Computed values

At the GW (G₀W₀@PBEsol) level, monoclinic Ga$_{3}$Al$_{3}$Sb$_{2}$PAs$_{3}$ (Cm) shows a computed minimum direct band gap of 1.590 eV. According to DFT-HSE06, vanadium incorporated on the Ge sublattice in alpha-GeS (1 in 16) has a computed occupied-unoccupied gap of 1.701 eV, a total magnetic moment per cell of 3 μB and a largest local magnetic moment (spin contribution) of 2.517 μB. According to DFT (LDA), a (001)-oriented surface of orthorhombic Ni$_{8}$ZnSi$_{2}$ (Immm) (15.8 Å film) (remark: doubtful: it includes the strain energy of another functional's geometry) has a surface energy σ of 2.81 J m⁻². According to N12-SX, a (010)-oriented surface of orthorhombic CdHg$_{2}$S$_{2}$Se (Cmc2$_{1}$) (3.6 Å film) has a computed minimum direct band gap of 2.028 eV. According to DFT-HSE06, a neutral Zr vacancy in ZrRhNiIn (F-43m) (32-atom cell, from the pure elements) (remark: doubtful: it includes the strain energy of another functional's geometry) has an energy of formation of 3.51 eV. According to DFT-PBEsol, Ta2Pd4AgHg2 (C2/m) has a formation energy of -0.13 eV per atom. According to DFT-r2SCAN, Br incorporated on the Se sublattice (site 1 of 2) in tetragonal ordered PbSe$_{0.5}$Te$_{0.5}$ (P4/mmm) (1 in 6) has an a-axis length of 4.531 angstrom, a c-axis lattice parameter of 19.09 angstrom, an average distance from the dopant site to its 6 nearest neighbors of 3.218 angstrom and a per-atom volume change ΔV/V$_{0}$ of 1.129 %. According to DFT-PBEsol, a (110)-oriented surface of tetragonal HfZrMoZn (P4mm) (4.8 Å film) has a computed electronic band gap of 0.00 eV. At the BEEF-vdW level, a neutral Se interstitial in orthorhombic Sc$_{4}$BiSe$_{3}$ (Pmmm) (32-atom cell) shows a density of states within about 0.4 eV of the Fermi energy of 0.556 states/eV per atom. At the r2SCAN+rVV10 level, triclinic PtTeCl$_{2}$ (P-1) shows a computed minimum direct band gap of 1.323 eV. According to DFT-HSE06, a (11-20)-oriented surface of hexagonal IrB$_{3}$ (P6$_{3}$/mmc) (4.4 Å film) (remark: doubtful) has a WF of 5.26 eV. When BaCu2Se2 (Pnma) is measured, the volume is 21.75 Å³/atom (diffraction). At the PET-OMat-S (machine-learned potential) level, orthorhombic BaCu$_{2}$Se$_{2}$ (Pnma) shows a volume of 22.1 Å³ per atom.